DFT results

## Mn2SeSO8 (Amm2), biaxially strained by -1% in the (001) plane
r2SCAN results
cell parameter a: 6.716 Å
b: 5.389 Å
c lattice constant: 8.243 Å
ρ: 3.885 g cm⁻³
mean nearest-neighbor separation: 1.650 Å
distance from selenium to the closest atom in its first coordination shell: 1.634 Å

## Al2Cu2Ag (R3m)
PET-OMat-S (machine-learned potential) results
atomic volume: 14.6 Å³/atom

## HgSO4 (Pmn21)
HSE06@PBE results
calculated E_g^dir: 3.583 eV

## AgCuAl2 (P4mm), on the lattice of AgCuIn2
r2SCAN results
density of states within about 0.2 eV of the Fermi energy: 0.399 states/eV per atom

## MoSSe (P-3m1), +3% axial strain in the [0001] direction
PBE+D3(BJ) results
remark: without LO-TO splitting
highest Γ-point phonon frequency: 438 cm-1
measured: MoSSe (Janus 2H-type monolayer, P3m1): highest zone-centre phonon 441 cm⁻¹ (monolayer, 298 K, Raman)

## SnReS4 (P2/m)
rev-vdW-DF2 results
atomic volume: 20.1 Å³/atom

## α-quartz SiO2
PBE+D3 results
E_form: -2.78 eV per atom
measured: formation enthalpy -910.7 kJ/mol (alpha quartz, single crystal, 298.15 K)

## NiPtCoFe (Pmmm), biaxially strained by +2% in the (001) plane
PBE results
density of states within about 0.2 eV of the Fermi energy: 0.763 states/eV per atom
mean Fermi velocity ⟨v_F⟩: 3.513 10⁵ m/s
spin polarization near the Fermi level: -55.50 %
largest atomic spin magnetic moment: 2.929 μB
energy difference ΔE with respect to the unstrained lattice: 8.931 meV per atom
average in-plane normal stress (+ tensile, − compressive): 5.627 GPa